Formula	Symmetry	System	Method	Result	measured
orthorhombic Ba1 Cd1 Cu2 O4	Cmmm, No. 65	-	hybrid DFT (HSE06)	bulk modulus 75 GPa	-
cubic ordered Hf0.5Zr0.5Cu2	F-43m, No. 216	-	vdW-DF	formation energy -0.05 eV per atom	-
rhombohedral As1 Na1 Se2	R3m, No. 160	-	DFT (PBEsol)	lowest optical phonon at the zone centre (negative if imaginary) 89.28 cm⁻¹; mean electronic relative permittivity 14.45; long-wavelength refractive index (mean over directions) 3.801	-
CaTe	P63/mmc	at 1.5 GPa, started as wurtzite	DFT (r2SCAN)	volume 38.1 Å³ per atom	CaTe (Fm-3m) at ambient pressure: volume = 31.93 Å³/atom (diffraction)
orthorhombic Nb1 O4 V1	Cmm2, No. 35	-	hybrid DFT (HSE06)	net magnetic moment 0.33 μB per atom	-
tetragonal ordered Cd0.25Zn0.75Se	P-4m2, No. 115	ε_biax = -0.75% in the (110) plane	Stillinger-Weber (force field)	lowest optical phonon at the zone centre (negative if imaginary) 61.09 cm⁻¹	-
IrPt5Ni3	P31m	-	hybrid DFT (HSE06)	calculated band gap 0.00 eV	-
monoclinic H2 Rb1 Si1	C2, No. 5	-	r²SCAN+SOC	volume 24.2 Å³ per atom	-